First-principles data

Formula	Symmetry	Theory	Computed smallest valence-to-conduction band separation at the same k-point [eV]	Computed E_gap with SO coupling [eV]	experiment
AgMgGaTe3	I-42d, #122	hybrid DFT (HSE06)	1.72	1.50	-
Ga4As3P	P-43m	hybrid DFT (HSE06)	1.67	1.57	Ga4As3P (alloy, F-43m): band gap = 1.72 eV (film, photoluminescence)